DFT results

Task: estimate the PET-OMAD-S+D3(BJ) (machine-learned potential) result for LiMgBi (P6₃mc, hexagonal).
Answer: incompressibility 36 GPa

Q: What does hybrid DFT (HSE06) give for K₄Na₂PAs (P-6m2, hexagonal)?
A: The lowest zone-center optical phonon frequency (negative if imaginary) is 61.59 1/cm.

Q: What does DFT (r2SCAN) give for ordered Sn₀.₁₂₅Ge₀.₆₂₅Si₀.₂₅ (Cmm2, orthorhombic) (+4.5% biaxial strain in the (001) plane)?
A: The average DOS within approximately ±0.2 eV of the Fermi level is 0.030 states/eV per atom, the strain energy per atom is 36.30 meV atom⁻¹ and the half-trace of the in-plane stress tensor (compression negative) is 5.141 GPa.

Task: estimate the DFT (r2SCAN) result for In₂Al₂NSb₃ (R3m, rhombohedral).
Answer: density 5.087 g cm⁻³, average distance from each atom to its closest neighbor 2.464 Å, a 4.225 Å, unit cell dimension c 42.00 Å and ⟨d⟩ from the N site to its 4 NNs 2.316 Å

Q: What does DFT (r2SCAN) give for TiAg₂Zn (I4/mmm, tetragonal)?
A: The atomic volume is 16 Å3/atom.

Task: estimate the DFT (r2SCAN) result for Au2AgGa (I4/mmm) (on the lattice of Pt2AgGa) (remark: without LO-TO splitting).
Answer: highest phonon wavenumber at q = 0 (without LO–TO splitting) 203 1/cm

Task: estimate the TM result for AgAlTe2 (I-42d).
Answer: atomic volume 30 Å3/atom
Measurements on it find a volume of 29.31 Å³/atom (diffraction).

Q: What does SevenNet-l3i5 (machine-learned potential) give for La2AgIn3 (Cm) (remark: without LO-TO splitting)?
A: The highest phonon wavenumber at q = 0 (without LO–TO splitting) is 121 1/cm.

Task: estimate the PET-OMAD-S (machine-learned potential) result for ScAl₅N₆ (P3m1, trigonal) (-3% biaxial strain in the (0001) plane).
Answer: strain energy per atom 24.81 meV atom⁻¹ and half-trace of the in-plane stress tensor (compression negative) -12.73 GPa

Q: What does WC give for ordered Cd₀.₄Zn₀.₆Se (Imm2, orthorhombic) (remark: doubtful: it includes the strain energy of another functional's geometry)?
A: The ΔH_f is -0.6 eV atom⁻¹.

Q: What does HSE12 give for CaZnAl (F-43m, cubic)?
A: The average DOS within approximately ±0.2 eV of the Fermi level is 0.687 states/eV per atom and the mean carrier speed at the Fermi energy is 4.678 10⁵ m/s.

Q: What does DFT-PBEsol give for Rb₂CrF₅ (P4/mmm, tetragonal) (+4.5% biaxial strain in the (001) plane)?
A: The frequency of the highest optical mode at Γ in the computed cell is 621.1 1/cm, the largest atomic spin magnetic moment is 2.470 μ_B, the strain energy per atom is 9.666 meV atom⁻¹ and the half-trace of the in-plane stress tensor (compression negative) is 1.721 GPa.